Computed values

* FeCoGa (P-3m1): r2SCAN density 8.54 g/cm³, energy above competing phases 75 meV/atom, cohesive energy 4.21 eV/atom, states at Fermi level 0.44 per eV per atom
* chalcopyrite InCuS2 (I-42d): HSE06 formation energy -0.64 eV per atom [experiment: formation enthalpy -222 kJ/mol (give or take 0.034, from 902 to 1,110 K, by Knudsen-cell mass spectrometry)]
* gamma-Y2Si2O7 (P21/c): r2SCAN density 4.05 g/cm³, energy above competing phases -22 meV/atom, cohesive energy 6.91 eV/atom [experiment: density 4.04 g/cm³ (γ, theoretical density)]
* Tl2GeSe3 (P-1): r2SCAN bulk modulus 16 GPa
* Al2Mg15Ba2 (R-3m), (10-11)-oriented surface: r2SCAN surface energy 0.69 J/m²
* layered hexagonal MoMgN2: r2SCAN bulk modulus 264 GPa
* ZrSrN2 (R-3m): r2SCAN net magnetic moment 0.00 μB per atom
* MoZnO4 (P2/c), neutral missing oxygen atom: r²SCAN+U+rVV10 energy of a vacancy of the most electronegative element 4.04 eV, change of the net moment by a vacancy 2 μB